{"formula": "hexagonal graphite (C)", "xc": "OFR2", "V/N [Å^3/atom]": 8.9, "experiment": "volume = 8.82 Å³/atom (diffraction)"}
{"formula": "GaBr3", "sg": "P21/c", "xc": "LAK", "V/N [Å^3/atom]": 32.9, "experiment": "volume = 32.76 Å³/atom (diffraction)"}
{"formula": "BaFeF4", "sg": "#36", "xc": "r²SCAN+U", "E_form [eV per atom]": -3.38}
{"formula": "MgCr2O4", "sg": "Cmcm", "xc": "optB86b-vdW", "spin magnetic moment of Cr [Bohr magnetons]": 2.25, "experiment": "MgCr2O4 (phase not stated): ordered moment = 2.63 μB (for Cr, 4.2 K)"}
{"formula": "Ba3V2O8", "sg": "#166", "xc": "DFT (PBEsol)", "V/N [Å^3/atom]": 15.5, "experiment": "volume = 15.88 Å³/atom (diffraction)"}
{"formula": "Tl3TaS4", "sg": "#217", "xc": "r²SCAN-L", "unit-cell edge length a [Å]": 7.771, "experiment": "a = 7.67 Å (diffraction)"}
{"formula": "weissbergite (TlSbS2)", "sg": "#2", "xc": "DFT-LDA", "static relative permittivity": 46.3, "experiment": "static permittivity = 11.891 (300 K)"}
{"formula": "Ba2ZnV2O8", "sg": "#14", "case": "r2SCAN-optimized structure", "xc": "HSE06 hybrid DFT", "theoretical band gap [eV]": 5.15}
{"formula": "RbPb2Br5", "sg": "#140", "xc": "vdW-DF-cx", "theoretical band gap [eV]": 2.95, "experiment": "optical gap = 3.42 eV (polarized optical absorption edge)"}
{"formula": "rutile NiF2", "xc": "revPBE", "bulk modulus K [GPa]": 94, "experiment": "bulk modulus = 120.71 GPa (rutile, 300 K, adiabatic, Hill average from single-crystal elastic constants, ultrasonic pulse)"}
{"formula": "wolframite NiWO4", "xc": "AM05", "V/N [Å^3/atom]": 10.4, "experiment": "volume = 10.65 Å³/atom (diffraction)"}
{"formula": "orthorhombic SrZrO3", "sg": "#62", "xc": "revPBE+D3", "E_form [eV per atom]": -3.30, "experiment": "formation enthalpy = -1768 kJ/mol (orthorhombic perovskite, powder, 298.15 K, emf third-law analysis combined with binary oxide data)"}
{"formula": "CoFe2O4", "sg": "Imma", "xc": "B3LYP", "theoretical band gap [eV]": 2.08}
{"formula": "In2BP3O12", "sg": "#176", "xc": "SCAN", "unit-cell edge length a [Å]": 8.183, "c-axis length [Å]": 7.776, "experiment": "a = 8.17, c = 7.737 Å (293 K, diffraction)"}
{"formula": "Na2O2", "sg": "#189", "xc": "MACE-MPA-0 (a learned potential that was trained on PBE), at its own relaxed structure and not DFT's", "V/N [Å^3/atom]": 13.3, "experiment": "volume = 12.48 Å³/atom (diffraction)"}
{"formula": "A-type Pr2O3", "sg": "P-3m1", "xc": "RPBE", "E_form [eV per atom]": -3.07, "experiment": "formation enthalpy = -1810 kJ/mol, or -3.751 eV/atom (powder, 298 K, solution calorimetry)"}